First-principles data

Task: estimate the PET-OMAD-S (machine-learned potential) result for a Pb atom occupying an In lattice site (Pb_In) (site 2 of 3) in orthorhombic Cu4In3Sn (Pmm2) (1-in-12 replacement).
Answer: ΔE_sub 0.3 eV

Q: What does N12 give for a neutral missing Si atom (V_Si) in trigonal Sc6PdSi2 (P31m) (27-atom cell, μi = μi(pure element)) (remark: doubtful: it includes the strain energy of another functional's geometry)?
A: The E_f is 2.7 eV.

Q: What does HSEsol give for a neutral Al antisite on the Co site (Al_Co) in hexagonal CoAl3 (P63/mmc) (32 atoms per supercell)?
A: The mean density of states in a window of roughly ±0.4 eV centred on EF is 0.244 states/eV per atom.

Task: estimate the PBEsol result for tetragonal K4Mg4As2BiSb (I4mm) (remark: doubtful).
Answer: harmonic average of the effective mass of holes over crystal directions 0.515 m_0

Q: What does HSE06 give for a Se atom occupying a P lattice site (Se_P) in cubic Ti4P3 (I-43d) (1-in-12 replacement)?
A: The ΔE_sub is 0.9 eV.

Task: estimate the PBEsol result for monoclinic Zr2IrNiGe4 (Pm).
Answer: mean density of states in a window of roughly ±0.4 eV centred on EF 0.415 states/eV per atom

Task: estimate the r2SCAN+D3(BJ)+SOC result for an In atom occupying a Bi lattice site (In_Bi) in trigonal Pt2BiTe3 (P-3m1) (1-in-6 replacement).
Answer: mean density of states in a window of roughly ±0.4 eV centred on EF 0.341 states/eV per atom

Q: What does HSE06 give for a neutral missing O atom (V_O) (3-fold site) in tetragonal Hf2ZrGeO8 (I-42m) (24 atoms per supercell)?
A: The calculated maximum gap around the Fermi energy is 3.088 eV and the calculated electronic gap between occupied and empty levels is 2.212 eV.

Task: estimate the r²SCAN result for tetragonal Sc3Ru2Ni (P4/mmm).
Answer: single-crystal elastic constant C33 245.9 GPa, single-crystal elastic constant C44 49.47 GPa, VRH Poisson's ratio 0.300, longitudinal wave speed cL in a polycrystal 5.708 km s⁻¹, polycrystalline shear wave velocity 3.051 km s⁻¹ and ΘD (elastic) 402.2 K

Measurements on In3GaAs4 (alloy, F-43m) find a band gap of 0.57 eV (13 K, photoluminescence).
Q: What does HSE06 give for In3GaAs4 (Pm)?
A: The calculated maximum gap around the Fermi energy is 0.416 eV and the calculated electronic gap between occupied and empty levels is 0.416 eV.

Q: What does PBEsol+D3(BJ) give for cubic Au7Zn (Fm-3m)?
A: The mean density of states in a window of roughly ±0.4 eV centred on EF is 0.316 states/eV per atom.

Task: estimate the r²SCAN result for a (001) slab of tetragonal Mn2Fe2Co3 (I4/mmm) (9.9 Å thick).
Answer: surface energy per unit area 0.7 J/m2